Simulation summary

triclinic NaC4N3 [P-1], phosphorus-on-nitrogen substitution (P_N) (site 1 of 3), 1 of 18 replaced by HSEsol → calculated maximum gap around the Fermi energy 3.561 eV, calculated highest occupied to lowest unoccupied eigenvalue gap 3.561 eV
ScIn4N5 [Cm], neutral N vacancy (site 2 of 5), 30-atom cell by DD-r2SCANH → calculated maximum gap around the Fermi energy 1.240 eV, calculated highest occupied to lowest unoccupied eigenvalue gap 0.554 eV, net spin magnetic moment per cell 1 μ_B, maximum site-projected spin moment 0.085 μ_B
ferroelectric LiNbO3 [R3c] by DFT-HSE06 → calculated maximum gap around the Fermi energy 5.037 eV, calculated highest occupied to lowest unoccupied eigenvalue gap 5.037 eV [lab value: optical gap 3.68 eV (direct, stoichiometric composition)]
hexagonal AlSe [P6_3mc], bromine-on-selenium substitution (Br_Se) (site 4 of 4), 1 of 24 replaced by HSE06+D3(BJ) → calculated maximum gap around the Fermi energy 1.338 eV, calculated highest occupied to lowest unoccupied eigenvalue gap 0.000 eV, net spin magnetic moment per cell 1 μ_B, maximum site-projected spin moment 0.023 μ_B
wurtzite InP [P63mc] by optB86b-vdW → calculated maximum gap around the Fermi energy 0.560 eV, calculated highest occupied to lowest unoccupied eigenvalue gap 0.560 eV [lab value: InP (P63mc): band gap 1.42 eV (nanostructure, 300 K, photoluminescence)]
monoclinic Ga2AlPAs2 [C2], lead-on-aluminum substitution (Pb_Al), 1 of 6 replaced by DFT-HSE06 → calculated maximum gap around the Fermi energy 1.043 eV, calculated highest occupied to lowest unoccupied eigenvalue gap 0.000 eV
In3GaAl4N8 [P3m1] by SOGGA11-X → calculated maximum gap around the Fermi energy 3.273 eV, calculated highest occupied to lowest unoccupied eigenvalue gap 3.273 eV
montebrasite (LiHAlPO5) by DFT-HSE06 → calculated maximum gap around the Fermi energy 7.939 eV, calculated highest occupied to lowest unoccupied eigenvalue gap 7.939 eV
tetragonal FeF3 [I4_1/amd], ruthenium-on-iron substitution (Ru_Fe), 1 of 8 replaced by HSE12s (remark: doubtful) → calculated maximum gap around the Fermi energy 3.188 eV
Mg2Zn4SeTe5 [P3m1], neutral Te vacancy (site 4 of 5), 36-atom cell by HSEsol → calculated maximum gap around the Fermi energy 1.760 eV, calculated highest occupied to lowest unoccupied eigenvalue gap 1.760 eV
monoclinic Sc3Ga3Al2N8 [C2/m], oxygen-on-nitrogen substitution (O_N) (site 2 of 5), 1 of 24 replaced by TASK → calculated maximum gap around the Fermi energy 2.728 eV, calculated highest occupied to lowest unoccupied eigenvalue gap 0.000 eV
TaVO5 [Pnma], Ge substituting for O (site 3 of 4), 1 in 20 by LDA+U (remark: doubtful) → calculated maximum gap around the Fermi energy 0.805 eV